Calculated properties

YIn2GaN4 (Cm), (010) surface, 8.9 Å film by GGA-PBE → computed band gap 0.62 eV
YAl2N3 (P21/m) by r²SCAN → minimum atomic pair distance r_min 1.916 Å
chalcopyrite-type zinc germanium phosphide by LDA → elastic constant C44 70.01 GPa
ZrTiH₂ (P4̄m2, No. 115), neutral hydrogen-site vacancy (next to 4 Ti), 32-site supercell by GGA-PBE → density of states within about 0.4 eV of the Fermi energy 0.648 states/eV per atom
L10 FeNi by GGA-PBEsol → atomic volume 10.8 Å³ per atom; vs measured: volume 11.49 Å³/atom (diffraction)
TiPBr (P3m1, No. 156) by r²SCAN+D3(BJ)-ATM → formation energy per atom -1.04 eV per atom
PbSn2SSe2 (P3m1), Bi substituting for Pb, 1 in 4 by PET-OMat-S (machine-learned potential) → energy of substitution 0.76 eV
K₂PdC₂ (P3̄m1, No. 164), neutral hydrogen interstitial defect, 30-site supercell by GGA-PBE → computed widest band gap in the vicinity of the Fermi level 0.231 eV, computed energy of the lowest unoccupied state relative to the highest occupied state 0.161 eV; vs measured: K2PdC2 (P-3m1): optical gap 2.55 eV (at the absorption edge's inflection point, at an unstated temperature, by diffuse reflectance, on a powder)